First-principles data

ZrBaN2 (space group I-42d) | DFT (r2SCAN) | formation energy: -1.50 eV/atom
ScAcSeO6 (space group P312) | HSE12+SOC | calculated smallest direct gap: 4.464 eV
germanium(IV) oxide (GeO2) (space group Ima2), -1% uniaxial strain along [100] | r2SCAN+SOC | volume: 19.3 Å³/atom; vs lab value: unstrained GeO2 (P42/mnm): volume = 9.20 Å³/atom (diffraction)
ZrSn2 (space group I4/mcm) | r2SCAN+D3(BJ)+SOC | formation energy: -0.28 eV/atom
Pt6YSb (space group P4/mmm) | HISS | density of states within about 0.2 eV of the Fermi level: 0.228 states/eV per atom
Ga5CuHf (space group P4/mmm) | WC | density of states within about 0.2 eV of the Fermi level: 0.339 states/eV per atom
Nb4VW3Al4 (space group P2/m) | N12 | density of states within about 0.4 eV of the Fermi level: 0.735 states/eV per atom | energy of mixing from NbVAl and NbWAl in the Imma structure: -2.710 meV/atom
In7P3As4 (space group R3m) | HISS | calculated smallest direct gap: 0.967 eV
ZnRh2Ti (space group Pmmm) | DFT-PBEsol (remark: without LO-TO splitting) | highest zone-center phonon frequency: 289 cm-1
HgPbSSe (space group P3m1) | DFT (LDA) | hole mass (harmonic mean over directions): 0.547 m_e
magnesium boronitride (Mg3BN3) (space group P4/mmm) | DFT (r2SCAN) | volume: 10.7 Å³/atom; vs lab value: Mg3BN3 (P63/mmc): volume = 12.46 Å³/atom (diffraction)
ZrHgCu2Se2Te2 (space group Fmm2) | DFT (r2SCAN) | lowest optical phonon at the zone centre (negative if imaginary): 25.19 cm⁻¹
sodium tetrathioarsenate (Na3AsS4) (space group Pmn2_1), on the lattice of Ag3AsS4 | r2SCANh+SOC | calculated smallest direct gap: 2.888 eV
ScAlGe2O7 (space group C2) | DFT-PBEsol | bulk modulus: 153 GPa
zinc-blende magnesium monosulfide | PET-MAD-S 1.6 (machine-learned potential) | shear modulus (Hill average): 20.69 GPa | Young's modulus (Hill average): 55.45 GPa | elastic constant C11: 72.72 GPa | elastic constant C12: 50.51 GPa | elastic constant C44: 31.34 GPa | Poisson's ratio (Hill average): 0.340
Lu2SSe2 (space group Immm) | DFT (LDA) | lowest optical phonon at the zone centre (negative if imaginary): 71.49 cm⁻¹
VCsN2 (space group Fd-3m) | PET-OMAD-S (machine-learned potential) | lowest optical phonon at the zone centre (negative if imaginary): 81.02 cm⁻¹
Mg2Ge2PBi3 (space group C2) | SOGGA | volume: 29.8 Å³/atom
ordered AlP0.6As0.4 (space group R3m) | DFT (LDA) | mean electron effective mass: 0.32 m_e
bismuth oxyselenide (Bi2O2Se) (space group I4/mmm), +1% uniaxial strain along [100], other dimensions held | DD-RSH-CAM | calculated band gap: 0.98 eV
elpasolite GaKRb2F6 (space group Fm-3m) | DFT-PBEsol (remark: without LO-TO splitting) | highest zone-center phonon frequency: 533 cm-1
GaPtBa (space group P-6m2) | rSCAN (remark: doubtful: it includes the strain energy of another functional's geometry) | formation energy: -0.79 eV/atom
Al3InSbAs3 (space group P3m1) | r2SCAN+SOC | volume: 25.8 Å³/atom
WAlO4 (space group Cmmm) | DFT (r2SCAN) | density: 7.653 g/cm³ | mean distance to the nearest neighbour: 1.896 Å | lattice constant a: 6.340 Å | lattice constant b: 6.641 Å | lattice constant c: 2.833 Å | mean distance from the Al site to its 6 nearest neighbours: 1.894 Å; vs lab value: WAlO4 (C2/m): density = 7.69 g/cm³ (single crystal)